Simulation summary

formula & space group & case & theory & volume [Å³ per atom] & experiment \\
\hline
Zn3InGaO6 & R3m & -3% uniaxial strain along [0001] & PBE & 12.2 & - \\
Cs2SiCl2F4 & I4/mmm & - & vdW-DF-C09 & 20.3 & - \\
Al$_2$ScInN$_4$ & No. 6 & - & PBEsol & 12.5 & - \\
HfZrN$_2$ & No. 59 & - & PBE & 11.9 & - \\
Sr2OCl2 & Cmmm & at 3 GPa & revPBE & 23.4 & - \\
Ga3AlN4 & P3m1 & +2% biaxial strain in the (0001) plane & GFN1-xTB (tight binding) & 13.2 & - \\
Ca2ScTaO6 & P4/mmm & - & PBE & 13.1 & - \\
Mg4VN4 & P-43m & no spin & LAK & 12.2 & - \\
Cd3HgSe4 & P3m1 & - & PET-OMAD-S (machine-learned potential) & 28.3 & - \\
RhCo & P-6m2 & +1% biaxial strain in the (0001) plane & PET-OMat-S (machine-learned potential) & 12.9 & - \\
Mg$_3$SeTe$_2$ & No. 156 & under biaxial strain of +0.5% in the (0001) plane & r²SCAN+D4 & 30.9 & - \\
Ge$_2$CSe$_6$ & No. 21 & at p = 3 GPa & PBE & 28.5 & - \\
Sc$_2$MgSi$_2$O$_8$ & No. 165 & - & MACE-MPA-0 (machine-learned potential) & 13.4 & - \\
PbSi$_2$Ge$_3$ & No. 21 & under biaxial strain of +1.5% in the (010) plane & PBE & 25.6 & - \\
Fe$_2$KPBr & No. 107 & at p = 2 GPa & LAK & 20.8 & - \\
Cu$_2$SbBr & No. 156 & - & PBE+D3(BJ) & 23.3 & - \\
Mg4H2O5 & P-3m1 & +1% uniaxial strain along [1-100] & PET-OMAD-S+D3(BJ) (machine-learned potential) & 8.4 & - \\
Al$_3$GaN$_4$ & No. 215 & - & PET-OMat-S+D3(BJ) (machine-learned potential) & 10.7 & - \\
ZnMg$_3$O$_4$ & No. 65 & -0.8% [010] uniaxial strain & PBE & 9.7 & - \\
TiSnO4 & Cmmm & - & SevenNet-0 (machine-learned potential) & 11.7 & - \\
TiMoCSn & Pmm2 & at 3 GPa & SevenNet-l3i5 (machine-learned potential) & 17.3 & - \\
2H-WSSe & P63mc & - & PET-OMat-S+D3(BJ) (machine-learned potential) & 18.7 & - \\
3C-SiC & - & under biaxial strain of +3% in the (110) plane & PBEsol & 10.9 & unstrained SiC (F-43m): volume = 10.35 Å³/atom (diffraction) \\
Pb3C2Ge & P3m1 & -0.75% biaxial strain in the (0001) plane & MACE-MPA-0 (machine-learned potential) & 22.4 & - \\
Al$_2$Ga$_3$Fe$_5$ & No. 12 & - & PBE & 12.7 & - \\
Al$_5$LiS$_8$ & No. 216 & - & PBE & 18.3 & - \\
purple plague (AuAl2) & Fm-3m & at 3 GPa & rSCAN & 17.7 & AuAl2 (Fm-3m) at ambient pressure: volume = 18.00 Å³/atom (diffraction) \\
ScGaN$_2$ & No. 156 & - & SCAN & 12.9 & - \\
HgPbS$_2$ & No. 160 & at p = 1.5 GPa & PBE+D3(BJ) & 22.8 & - \\
perovskite NiKF$_3$ & No. 221 & - & PBEsol & 12.6 & - \\
LiNbO3-type ZnGeO$_3$ & No. 161 & under biaxial strain of +1% in the (0001) plane & PBE+D3 & 10.1 & - \\
TaTiO$_4$ & No. 119 & at p = 12 GPa & PBEsol & 10.9 & - \\